HoTiSi [P4/nmm] / r2SCAN meta-GGA (remark: 4f moments left out) / max. atomic moment 0.68 μB / μ0M 0.09 T / magnitude of the spin polarisation P at the Fermi energy 29 % / E(lowest non-FM order) − E(FM) 7 meV per magnetic atom; vs experimental value: ordered moment 9.4 μB (for Ho, 2 K, neutron powder diffraction)
aluminium monosulfide [P6_3/mmc] / strained cells' stresses (r²SCAN+rVV10) / longitudinal elastic constant supplied to AMSET 64 GPa